r²SCAN predicts that Mg2CoPtSb2 (P-4m2) (remark: doubtful) has a MgCoSb–MgPtSb mixing energy (F-43m endmembers as reference) of -10.16 meV/atom. LDA gives AgGaSc (No. 187) a formation energy of -0.52 eV atom⁻¹. GGA-PBEsol predicts that Lu2O2Pt (No. 139) has a cell volume per atom of 15.8 Å³ per atom. PET-OMAD-S+D3(BJ) (machine-learned potential) gives rubidium magnesium trichloride (No. 221) (+1% biaxial strain in (110), no Poisson relaxation) a lowest optical-branch frequency at the BZ center (negative for an imaginary mode) of 67.92 cm⁻¹. HSE06 predicts that F6InNaRb2 (No. 87) (+3.6% biaxial strain in (110), no Poisson relaxation) has a calculated minimum vertical band gap of 7.496 eV. HSE06 predicts that Ag5Cu3 (No. 123) (+1.5% strain applied along the [110] axis) has a N(E) within ~0.2 eV of EF of 0.228 states/eV per atom, a strain energy per atom of 0.969 meV/atom and a stress along the uniaxial loading direction (positive for tension) of 1.212 GPa. HSE06 predicts that BiNa2S4Sc (No. 10) has a cell volume per atom of 22.1 Å³ per atom. LDA gives Al5InPt (No. 123) a cell volume per atom of 17.7 Å³ per atom. r²SCAN gives AsCa2MgN (No. 123) (remark: without LO-TO splitting) a highest Γ-point phonon frequency of 554 cm⁻¹. TPSS predicts that RuTi (No. 123) has a cell volume per atom of 14.4 Å³ per atom. Experiment gives RuTi (Pm-3m) a volume of 14.47 Å³/atom (diffraction). r2SCAN-L predicts that PtSi4C4Sn (P3m1) has a formation energy of -0.03 eV atom⁻¹. PBEsol+DMFT predicts that MnO6SSr2 (No. 225) (remark: not the ground state) has a largest persistent d-electron local moment in the paramagnet of 4.770 μ_B and a maximum instantaneous local moment of a d shell of 4.794 μ_B.